According to PBE+D3(BJ), Ga4Se3S (space group #156) has a CBM effective mass of 0.13 m₀.

At the rSCAN level, rhombohedral KNbO3 shows a CBM effective mass of 0.77 m₀.

According to PBE+U, K2CdCoF6 (space group #5) has a largest on-site spin moment of 2.800 Bohr magnetons.

According to DFT-PBE, TaNb3N4 (space group #187) (+1.5% equibiaxial strain in (0001), other strain components zero) (remark: doubtful) has a D(E) averaged from about 0.2 eV below to about 0.2 eV above E_F of 0.101 states/eV per atom.

At the DFT-PBEsol level, Ti6GaBSb (space group P-6) shows a D(E) averaged from about 0.2 eV below to about 0.2 eV above E_F of 0.681 states/eV per atom.

At the B3LYP level, 2H-SnS2 (space group #164) (ε_biax = -1.6% in the (0001) plane) shows a computed E_g of 2.63 eV. In experiments on unstrained SnS2 (CdI2 type, P-3m1), the band gap is 2.21 eV (single crystal, 300 K, indirect, allowed transitions, optical absorption).

According to revPBE, LiCaBi (space group #216) (remark: without LO-TO splitting) has a highest-frequency Γ mode without LO–TO splitting of 221 1/cm.

According to SevenNet-0 (machine-learned potential), Zr4InAlC2 (space group #187) has a bulk modulus B of 119 GPa.

At the PBE0 level, VFeBi (space group F-43m) shows a computed smallest direct gap of 2.680 eV.

According to RPBE+D3, AlGa5N6 (space group #187) has a CBM effective mass of 0.21 m₀.

According to DFT-PBEsol, In2GaAlSb4 (space group #160) has a crystallographic density D_x of 5.312 g cm⁻³, an avg. NN distance r_NN of 2.713 Å, a length of lattice vector a of 4.482 Å, a lattice constant c of 43.85 Å and a ⟨d⟩ from the Sb site to its 4 NNs of 2.744 Å.

At the HSE06@PBE level, rutile SnO2 (+2% equibiaxial strain in (001), other strain components zero) shows a computed smallest direct gap of 2.334 eV. In experiments on unstrained SnO2 (P42/mnm), the band gap is 3.5 eV (approximate).

At the DFT-PBE level, Ag3CuI4 (space group #215) (+2.4% equibiaxial strain in (110), other strain components zero) shows an avg. NN distance r_NN of 2.771 Å, a minimum distance from Ag to its nearest neighbors of 2.905 Å and a longest Ag bond length in the first coordination shell of 2.918 Å.

According to PET-MAD-S 1.6 (machine-learned potential), La2O3 (space group #164) (ε_biax = -1.2% in the (10-10) plane) has a lowest zone-center optical phonon frequency (negative if imaginary) of 91.56 1/cm.

At the WC level, CaCu5-type LaNi5 (space group #191) (under 4 GPa pressure) (remark: doubtful: the smearing may have much effect on the result) shows a total magnetic moment per atom of 0.06 μB per atom.

According to DFT-r2SCAN, CsCl-type IrAl has a mean atomic volume of 13.4 Å³ per atom.

According to DFT-PBE, Ho2Ni7CdP3 (space group #119) has a formation energy per atom of -0.73 eV per atom.

At the MACE-MPA-0 (machine-learned potential) level, Sr2PbHfO6 (space group #225) shows a lowest zone-center optical phonon frequency (negative if imaginary) of -185.6 1/cm.

At the PBE+D3(BJ) level, SnSSe (space group #186) (ε_biax = -0.8% in the (0001) plane) shows a lowest zone-center optical phonon frequency (negative if imaginary) of 27.49 1/cm.

At the MACE-MPA-0 (machine-learned potential) level, LiCaHfNbO6 (space group #216) shows a formation energy per atom of -2.95 eV per atom.

At the PET-MAD-S 1.6+D3(BJ) (machine-learned potential) level, an atomically thin sheet of AlGa5Se6 (+0.75% in-plane biaxial strain) shows a strain energy of 1.054 meV/atom and an average in-plane stress (tensile positive) of 0.726 N/m.

According to rev-vdW-DF2, SiSbBr (space group #156) (constrained to the SiSbI lattice) has an avg. Fermi velocity v_F of 3.442 10⁵ m/s.

According to mBJ, Mg3Se2Te (space group #156) has a computed smallest direct gap of 2.823 eV.

According to DFT-PBEsol, GeSiO4 (space group #82) (ε_biax = -2.4% in the (110) plane) has a mean atomic volume of 14.9 Å³ per atom.

At the PET-OMat-S (machine-learned potential) level, Hf2NbN3 (space group #164) shows a formation energy per atom of -1.54 eV per atom.

At the DFT-PBEsol level, SnGe2Te3 (space group #164) (ε_biax = +2% in the (0001) plane) shows an out-of-plane strain normal to (0001) of -1.729 %.

At the PET-OMAD-S (machine-learned potential) level, SiC (space group #194) shows a formation energy per atom of 0.45 eV per atom. As measured, SiC (β, cubic, F-43m) has a formation enthalpy of -65.3 kJ/mol (298 K).

According to DFT-PBEsol, Be5Zr (space group #191) has a mean atomic volume of 10.2 Å³ per atom.

According to HSE06@PBE, Li3AsTe4 (space group #121) (constrained to the Li3PTe4 lattice) has a computed smallest direct gap of 1.363 eV.

According to DFT-PBE, Cu2Ge (space group P63/mmc) (at 6 GPa) has a length of lattice vector a of 4.183 Å, a lattice constant c of 5.226 Å, a crystallographic density D_x of 8.375 g cm⁻³, an avg. NN distance r_NN of 2.481 Å and a ⟨d⟩ from the Ge site to its 11 NNs of 2.632 Å.

According to DFT (LDA), D03 Mn3Ga (space group Fm-3m) (on the lattice of Ru3Ga) has a total magnetic moment per atom of 1.51 μB per atom. In experiments on Mn3Ga (cubic D0_3, Fm-3m), the saturation moment per atom is 0.133 μB (film, 300 K, on V-buffered MgO, possible atomic disorder).

At the DFT-PBE level, galena (PbS) (remark: doubtful; without LO-TO splitting) shows a highest-frequency Γ mode without LO–TO splitting of 36 1/cm. When PbS (Fm-3m) is measured, the highest zone-centre phonon is 65 cm⁻¹ (at 300 K).